[PBEsol] Ag2SnTiS4 [No. 31]: volume = 23.0 Å³ per atom
[SevenNet-0 (machine-learned potential)] Ti2RhC [R-3m]: energy of formation = -0.81 eV per atom
[r2SCAN+rVV10] MnCoCdSi(110) surface [No. 99], 7.8-Å-thick slab: work function = 4.56 eV
[r²SCAN] AgCuTeO [No. 129] (remark: doubtful): energy of formation = -0.27 eV per atom
[HSE06] W7Ag [Cmmm], (010) surface, 6.6 Å film: calculated band gap = 0.00 eV
[r²SCAN] TiHg2Cd [P4/mmm], neutral Hg vacancy, 32-atom cell: density of states within about 0.4 eV of the Fermi level = 0.592 states/eV per atom, spin polarisation near the Fermi level = 0.70 %, net spin moment of the cell = 13.93 μB, largest spin moment on one atom = 1.481 μB
[HSE12s] NaCNS(110) surface [No. 62], 9.6-Å-thick slab: electron affinity = 1.78 eV
[HSE06] barium metaniobate (BaNb2O6) [No. 55]: calculated band gap = 4.13 eV [lab value: BaNb2O6 (C2221): band gap = 3.77 eV (powder, diffuse reflectance)]
[r2SCAN+SOC] Y4SbAsSe2 [No. 10], W substitutional on Sb (W_Sb), sublattice concentration 1/4: density of states within about 0.4 eV of the Fermi level = 0.419 states/eV per atom
[HSE06] AuCNS [No. 15]: energy of formation = 0.26 eV per atom
[r2SCAN+SOC] Ru5Pt4(001) surface [No. 139], 7.6-Å-thick slab: work function = 5.28 eV
[HSE06] W4NiIr5Co6 [No. 25], middle pair (remark: doubtful: the cells may be in different spin or electronic states, so their differences needn't come from the stated change): net spin moment of the cell = 16.69 μB
[r²SCAN] La3NTeSe(010) surface [No. 11], 4.2-Å-thick slab: density of states within about 0.2 eV of the Fermi level = 0.803 states/eV per atom
[HISS] HfTaSi(100) surface [No. 129], 11.3-Å-thick slab: calculated band gap = 0.00 eV
[HSE06] Fe3Co3Pt2Ni2(110) surface [No. 99], 3.9-Å-thick slab: calculated band gap = 0.00 eV
[PET-MAD-S 1.6 (machine-learned potential)] Na2RaSnSe4 [No. 121]: bulk modulus = 26 GPa
[HSE03] TlIn4I5(100) surface [No. 71], 4.8-Å-thick slab: electron affinity = 2.41 eV
[optPBE-vdW] ScZrAuZn [No. 99]: density of states within about 0.4 eV of the Fermi level = 0.879 states/eV per atom
[SevenNet-0 (machine-learned potential)] diindium trioxide (In2O3) [No. 12]: volume = 13.8 Å³ per atom [lab value: In2O3 (R-3c): volume = 12.61 Å³/atom (diffraction)]
[r2SCAN+SOC] Ca2SnBiO6 [R3], neutral Bi-on-Ca antisite (site 1 of 2), 30-atom cell: density of states within about 0.4 eV of the Fermi level = 0.087 states/eV per atom
[r²SCAN] Ni3Bi2Te2, thin film exposing the (001) face, ~12 Å thick, indexed on the ordered crystal's axes, outermost Bi replaced by As: work function = 4.83 eV
[r2SCAN+SOC] HfTi4N4 [I4/m], neutral Ti vacancy, 36-atom cell: density of states within about 0.4 eV of the Fermi level = 0.403 states/eV per atom
[PBEsol+DMFT] copper cobalt tin selenide (Cu2CoSnSe4) [No. 121], Zn substitutional on Cu (Zn_Cu), sublattice concentration 1/8: largest lasting moment of a d shell in the paramagnet = 2.817 μB, largest instantaneous moment of a d shell = 2.869 μB
[r²SCAN] In4Ga2P3Sb3 [No. 5], neutral Ga-on-P antisite (Ga_P) (next to 1 Ga and 3 In), 24-site supercell: calculated gap between filled and empty levels = 0.000 eV